BaAu₂P₄ (space group Fddd), -1% isotropic strain within the (010) plane; GLLB-SC; calculated band gap 0.66 eV
InGa₂Al₂N₅ (space group I4̄m2); r²SCAN; volume per atom 11.7 Å³/atom
MgIn₂ (space group C2/c); GGA-PBEsol (remark: without LO-TO splitting); highest phonon wavenumber at q = 0 (without LO–TO splitting) 183 cm⁻¹
Ba2GaSbO6 (space group Fm-3m); r²SCAN+D3(BJ); lowest optical phonon frequency at Γ (imaginary shown as negative) 136.8 cm⁻¹; refractive index difference n_e − n_o 0.000
Cs₅K₃S₂Se₂ (space group Cm), -1.2% [100] uniaxial strain; HSE; calculated minimum direct band gap 2.879 eV
Cd₄SeTe₃ (space group Pm), -0.5% isotropic strain within the (001) plane; PET-OMAD-S (machine-learned potential) (remark: without LO-TO splitting); highest phonon wavenumber at q = 0 (without LO–TO splitting) 176 cm⁻¹
InAlTe₃ (space group P2₁/m); DD-RSH-CAM; calculated band gap 1.38 eV
K₃RbBeSb₂ (space group R3m); GGA-PBEsol; ΔE_f -0.33 eV atom⁻¹
Ba₂AuAs (space group Fm3̄m); GGA-PBEsol (remark: without LO-TO splitting); highest phonon wavenumber at q = 0 (without LO–TO splitting) 107 cm⁻¹
Al₄NP₂As (space group Amm2); GFN1-xTB (tight binding); Debye characteristic temperature from elastic data 416.2 K
LaHfNbO₆ (space group P3̄1c); r²SCAN+D3(BJ)-ATM; lowest optical phonon frequency at Γ (imaginary shown as negative) 66.58 cm⁻¹; average electronic part of the relative permittivity 4.320; mean long-wavelength refractive index 2.078; refractive index difference n_e − n_o -0.180
ZrVP (space group P-62m); HSE (remark: doubtful); ΔE_f -1.33 eV atom⁻¹
In₄SSeTe₄ (space group Pm); r²SCAN+D3(BJ) (remark: doubtful: the gap is so narrow that the bands may be crossed or inverted); calculated band gap 0.05 eV
Ta₂Rh₂In (space group I4/mmm); r²SCAN; volume per atom 16.9 Å³/atom
Sr₆As₃I₂Cl (space group C2/m); MACE-MPA-0 (machine-learned potential); volume per atom 35.1 Å³/atom
CuInAu₂Sn₂ (space group R3m); HSEsol; average DOS within approximately ±0.2 eV of the Fermi level 0.275 states/eV per atom
Ta₂TiSi₃C₆ (space group P3m1), under +3.6% shear between [0001] and [112̄0]; LDA; average DOS within approximately ±0.4 eV of the Fermi level 0.317 states/eV per atom
Mg2HfO4 (space group C2/m), -2.25% biaxial strain in the (100) plane, other dimensions held; SevenNet-l3i5 (machine-learned potential); elastic strain energy 13.64 meV atom⁻¹; mean in-plane normal stress in the tension-positive convention -7.735 GPa
Ti₃Cu₄ (space group I4/mmm), +1% [001] uniaxial strain; GGA-PBEsol; magnetic moment per atom 0.05 μ_B/atom
aluminium diboride (space group P6/mmm); LDA; bulk modulus B_0 200 GPa; vs experimental value: bulk modulus = 170 GPa
Ti4WZn3 (space group P4/mmm); r²SCAN; volume per atom 15.5 Å³/atom
TaWPd₂ (space group P4mm); GGA-PBEsol; volume per atom 15.6 Å³/atom
Sn₅PbAs₆ (space group Cm), at the lattice parameters of Sn₅GeAs₆; HISS; calculated minimum direct band gap 0.529 eV
HgZnTe₂ (space group P3m1); HSE; calculated minimum direct band gap 0.692 eV
Li₂H₆SO₃ (space group Amm2); SevenNet-0+D3(BJ) (machine-learned potential); frequency of the highest optical mode at Γ in the computed cell 3556 cm⁻¹
GeSi4C5 (space group I-4); r²SCAN; S-wave velocity of the polycrystalline material 7.139 km/s; Debye characteristic temperature from elastic data 1063 K
Ti₃CuAl₂ (space group P2/m); HLE17; average DOS within approximately ±0.2 eV of the Fermi level 1.095 states/eV per atom
AgNiSn (space group P4/nmm); GGA-PBEsol; ρ_0λ along c 12.88 10⁻¹⁶ Ω m²
HfIr₂Cu (space group I4/mmm); LDA; volume per atom 14.6 Å³/atom
Pt₄S₂Se₅Te (space group P3m1), (0001)-plane biaxial strain: +1.5%, cell clamped out of plane; sX-LDA; average DOS within approximately ±0.4 eV of the Fermi level 0.237 states/eV per atom
HfSi₃O₈ (space group C2/m); optB88-vdW; volume per atom 9.0 Å³/atom
CsBrF6 (space group R-3m); r²SCAN (remark: without LO-TO splitting); highest phonon wavenumber at q = 0 (without LO–TO splitting) 559 cm⁻¹; vs experimental value: CsBrF6 (R-3): highest zone-centre phonon = 562 cm⁻¹ (powder, Raman)